Computed values

rev-vdW-DF2 predicts that monoclinic zirconium vanadium selenide Zr₃V₂Se₁₀ (#12) has an average volume per atom of 23.1 Å3/atom.
WC gives double perovskite Pb₂FeMoO₆ (in the Ba₂FeMoO₆ lattice) a D(E) averaged from about 0.2 eV below to about 0.2 eV above EF of 0.211 states/eV per atom, a spin polarization near the Fermi level of -99.25 % and a max. atomic spin moment ms of 3.606 Bohr magnetons.
PET-OMat-S (machine-learned potential) predicts that orthorhombic PbMgSeTe (#31) has a VRH shear modulus G of 10.48 GPa, a Hill-averaged Young's modulus of 27.32 GPa, an isotropic Poisson ratio (VRH) of 0.304, a longitudinal acoustic velocity (polycrystalline average) of 2.556 km s⁻¹, a transverse elastic wave velocity in the polycrystal of 1.357 km s⁻¹ and an elastic Debye temperature θD of 142.2 K.
In experiments on Co (Fm-3m), the Young's modulus is 199.7 GPa (β (fcc), 298 K), the C11 is 225 GPa (298 K), the C12 is 160 GPa (298 K), the C44 is 92 GPa (298 K) and the Poisson's ratio is 0.337 (β (fcc), 298 K). In experiments on Co (P63/mmc), the shear modulus is 75 GPa. MEAM (force field) gives Co (Fm-3m) a VRH shear modulus G of 88.49 GPa, a Hill-averaged Young's modulus of 230.6 GPa, an elastic stiffness c11 of 279.9 GPa, an elastic stiffness c12 of 152.3 GPa, an elastic stiffness c44 of 110.2 GPa and an isotropic Poisson ratio (VRH) of 0.303.